Simulation summary

DFT-PBEsol predicts that HfMoN2 (space group P-6m2, no. 187) has an energy of formation of -1.03 eV per atom.
DFT-PBE gives Pb2AlTaO6 (space group P4/mmm, no. 123) (ε_biax = +0.5% in the (001) plane) a hole mass (harmonic mean over directions) of 0.492 m_e, an energy relative to the unstrained cell of 0.569 meV/atom and a mean in-plane stress, positive in tension of 1.651 GPa.
DFT-PBE predicts that GeSi2N4 (space group R3m, no. 160) has a volume of 9.1 Å³ per atom.
PET-MAD-S 1.6 (machine-learned potential) gives TiSi4C5 (space group I-4m2) an elastic constant C44 of 125.9 GPa, a Poisson's ratio (Hill average) of 0.248, a longitudinal speed of sound in a polycrystal of 10.40 km/s, a transverse speed of sound in a polycrystal of 6.019 km/s and an elastic Debye temperature of 897.6 K.
Experimentally, unstrained PbSe (rock salt, Fm-3m) has a shear modulus of 25.3 GPa (ultrasonic sound velocity), a Young's modulus of 65.2 GPa (ultrasonic sound velocity) and a Poisson's ratio of 0.29 (ultrasonic sound velocity). PET-OMAD-S (machine-learned potential) predicts that PbSe (space group Fm-3m, no. 225) (constrained to the BaSe lattice) has a shear modulus (Hill average) of 14.80 GPa, a Young's modulus (Hill average) of 33.83 GPa, an elastic constant C11 of 39.02 GPa, an elastic constant C12 of 4.16 GPa, an elastic constant C44 of 13.27 GPa and a Poisson's ratio (Hill average) of 0.143.
PW91 gives HfSi2CGe2 (space group P3m1, no. 156) (remark: doubtful: it includes the strain energy of another functional's geometry) an energy of formation of 0.19 eV per atom.
DFT-PBEsol gives ThCr2Si2-type BaRu2As2 (space group I4/mmm) (-1.5% biaxial strain in the (001) plane) a density of states within about 0.2 eV of the Fermi level of 0.409 states/eV per atom.
In the lab, Ga4InN5 (alloy, P63mc) shows a band gap of 2.58 eV (film, 51 nm, band-edge photoluminescence peak). HSEsol gives Ga4InN5 (space group R-3m) (+0.5% biaxial strain in the (0001) plane) a computed band gap of 1.55 eV.
Experiment gives unstrained KLaTiO4 (P4/nmm) a = 3.842, c = 13.47 Å (298 K, X-ray powder diffraction). DFT-r2SCAN gives Ruddlesden–Popper KLaTiO4 (ε_biax = +0.8% in the (001) plane) a lattice constant a of 3.870 Å, a lattice constant c of 13.38 Å, a density of 4.807 g/cm³, a mean distance to the nearest neighbour of 2.124 Å, a shortest distance from La to its first shell of neighbours of 2.338 Å and a longest distance from La to its first shell of neighbours of 2.779 Å.
DFT-PBEsol predicts that Sn3SiGe2 (space group Imm2, no. 44) (ε_biax = -2% in the (001) plane) has a volume of 27.3 Å³ per atom.
DFT-PBE predicts that Y2CoZn4Pb4 (space group Pmm2, no. 25) has a density of states within about 0.4 eV of the Fermi level of 0.502 states/eV per atom.
PET-MAD-S 1.6 (machine-learned potential) gives monoclinic GaAlO3 (space group C2/m) a volume of 9.8 Å³ per atom.
DFT-PBEsol predicts that InGaAl2N4 (space group Pm) has a lowest optical phonon at the zone centre (negative if imaginary) of 114.7 cm⁻¹, a mean electronic relative permittivity of 5.636 and a long-wavelength refractive index (mean over directions) of 2.374.
PBEsol+U predicts that MgNiO2 (space group P3m1) has a net moment of 0.50 μB per atom.
GFN1-xTB (tight binding) predicts that Pb3SnTe4 (space group P4/mmm) (+2.4% biaxial strain in the (001) plane, other dimensions held) has an energy relative to the unstrained cell of 31.77 meV/atom and a mean in-plane stress, positive in tension of 6.896 GPa.
Experiment gives AlPO4 (berlinite, P3121) a shear modulus of 33 GPa (298 K, isotropic average, constant electric field). MACE-MPA-0 (machine-learned potential) gives AlPO4 (space group I-4, no. 82) a shear modulus (Hill average) of 23.53 GPa, a Young's modulus (Hill average) of 52.55 GPa, an elastic constant C11 of 74.69 GPa, an elastic constant C12 of -27.58 GPa, an elastic constant C13 of 14.10 GPa and an elastic constant C33 of 62.31 GPa.
HSE06+D3(BJ) gives RbAu (space group Pm-3m) (on the lattice of CsAu) a computed band gap of 0.50 eV.
DFT-r2SCAN predicts that PbZrO3 (space group Amm2, no. 38) (ε_biax = -1.6% in the (001) plane) (remark: doubtful) has an energy relative to the unstrained cell of 6.816 meV/atom.
PBE0@PBE predicts that GaAl2PAs2 (space group P3m1, no. 156) (ε_biax = +2% in the (0001) plane) has a computed band gap of 2.55 eV.
DFT-PBE gives Al8PAs7 (space group Pm, no. 6) a volume of 23.2 Å³ per atom.
SevenNet-l3i5 (machine-learned potential) gives Al4PAs3 (space group Pmm2, no. 25) an elastic Debye temperature of 371.0 K.
DFT-r2SCAN gives Sn5Ge11 (space group Pm, no. 6) a shortest distance from Ge to its first shell of neighbours of 2.437 Å and a longest distance from Ge to its first shell of neighbours of 2.667 Å.
HSE06@PBE gives Y2GeSiO7 (space group Cm, no. 8) (ε_biax = +0.5% in the (010) plane) a computed smallest direct gap of 6.143 eV.
DFT-HSE06 gives shandite-type Co3InSnS2 (ε_biax = +1.5% in the (11-20) plane) a computed band gap of 0.95 eV.